Calculated properties

Compound  Space group  Functional  Formation energy per atom [eV per atom]  lab value
hexagonal rhenium diboride  -  PBE0  -0.50  -
grossular (Ca3Al2Si3O12)  -  r2SCAN+D4  -3.36  formation enthalpy -6622 kJ/mol (grossular, 298 K)
L21 Ni2TiGa  -  PET-OMat (a learned potential that was trained on PBE), at its own relaxed structure and not DFT's  -0.53  formation enthalpy -170 kJ/mol (298 K, direct reaction calorimetry)
Ba6SbB3S12  P21/c  optB88-vdW  -1.57  -
YTe3  Cmcm  r2SCAN+rVV10, corrected for spin-orbit coupling  -1.07  -
Ti3GeC2 MAX phase  -  r2SCAN+D3  -0.98  -
inverse Heusler Fe2CoGa  -  BLYP  -0.06  -
omeiite (OsAs2)  Pnnm  revPBE+D3  -0.27  -